Computed values

With r2SCAN meta-GGA, we obtain for rock-salt calcium monosulfide a volume of 23.1 Å³/atom. As measured, it has a volume of 23.03 Å³/atom (diffraction). With BEEF-vdW, we obtain for Zr<sub>2</sub>Co (space group I4/mcm) a volume of 18.5 Å³/atom. When it is measured, the volume is 18.62 Å³/atom (diffraction). With optB88-vdW, we obtain for delafossite LaCuO<sub>2</sub> a volume of 18.2 Å³/atom. In experiments on LaCuO2 (R-3m), the volume is 18.10 Å³/atom (diffraction). With PET-MAD (a learned potential that was trained on r2SCAN), at its own relaxed structure and not DFT's, we obtain for disodium telluride (space group Fm-3m) a volume of 32.0 Å³/atom. Experiment gives it a volume of 32.60 Å³/atom (diffraction).